1. CdCu2S4Ti (100) (I-42m, #121), d_slab = 5.4 Å: PBE calculated bandgap 1.38 eV
2. hexagonal Na3Sb (P63/mmc), (0001) surface, 19.1 Å film: PBE calculated bandgap 0.49 eV; vs lab value: Na3Sb (hexagonal, Na3As type, P63/mmc): band gap 1.1 eV (n-type)
3. Al2AsGaSr (P3m1, #156): PBEsol calculated bandgap 0.00 eV
4. ClFLi2 (P4/mmm, #123): PBEsol calculated bandgap 6.37 eV
5. AlGaSb2 (R3m, #160): HSE06@PBE calculated bandgap 0.64 eV
6. Mo2S6W (Cm, #8), 2D sheet, 1-layer: HSE06@PBE calculated bandgap 2.41 eV
7. Ge4Si (C2/m, #12): HSE06@PBE (remark: doubtful: the step to a band edge, which was taken from another method's bands, may not hold here) calculated bandgap 0.76 eV; vs lab value: Ge0.8Si0.2 (alloy, Fd-3m): band gap 0.86 eV (single crystal)
8. ZB indium monoarsenide: HSE06 calculated bandgap 0.19 eV; vs lab value: band gap 0.36 eV (sphalerite, at Γ)
9. antimony(III) bromide (C2/m, #12), 2D sheet, 1-layer: PBE+D3(BJ) calculated bandgap 2.48 eV
10. As3GaIn5P3 (Pm, #6): PBEsol+D3(BJ) calculated bandgap 0.24 eV
11. zinc-blende germanium carbide (F-43m, #216): PBE0@PBE calculated bandgap 3.01 eV
12. MoO6W (Pmn21, #31), 2D sheet, 3L: r2SCAN0 calculated bandgap 3.36 eV
13. Si4H, sheet, with Br for the outermost H: HSE06@PBE calculated bandgap 1.50 eV
14. NiSn (Pnma), (001) surface, 8.7 Å film: r2SCAN+rVV10 calculated bandgap 0.00 eV
15. ZnSnSb2 (I-42d), (110) surface, 8.9 Å film: r2SCAN calculated bandgap 0.23 eV; vs lab value: bulk ZnSnSb2 (chalcopyrite, I-42d): band gap 0.4 eV (298 K)
16. Sc2InAlO6 (R3): HSE06 calculated bandgap 5.49 eV
17. AlAsGaSb (R3m, #160): PBEsol calculated bandgap 0.00 eV
18. PbSb2O6-type calcium metaantimonate: HSE06 calculated bandgap 4.74 eV; vs lab value: band gap 3.6 eV (layered structure)
19. scheelite-type BaWO4 (I41/a): PBEsol calculated bandgap 4.70 eV
20. TaPbPCl (P3m1): PBE+D3(BJ) calculated bandgap 0.00 eV
21. InNaSe2 (R-3m, #166): LDA calculated bandgap 0.91 eV
22. Ni3Pd, (111) film, about 8 Å thick, with Co for the outermost Ni: PBEsol calculated bandgap 0.00 eV
23. As2Cu2Sr (101) (I4/mmm, #139), d_slab = 7.7 Å: r2SCAN calculated bandgap 0.00 eV; vs lab value: bulk As2Cu2Sr (I4/mmm): band gap 0 eV (a metal, no gap)
24. In3GaSe3S (Pm), sheet, 1 layer: PBE+D3(BJ) calculated bandgap 1.66 eV